PBEsol predicts that a 2D sheet of AgF (-1% biaxial strain in its plane) has a workfunction of 7.57 eV.
r2SCAN predicts that LaCoGe3 (I4mm, #107) (+2% biaxial strain in the (001) plane, other dimensions held) has a calculated VBM–CBM gap of 0.00 eV. Experiment gives unstrained LaCoGe3 (I4mm) a band gap of 0 eV (a metal, no gap).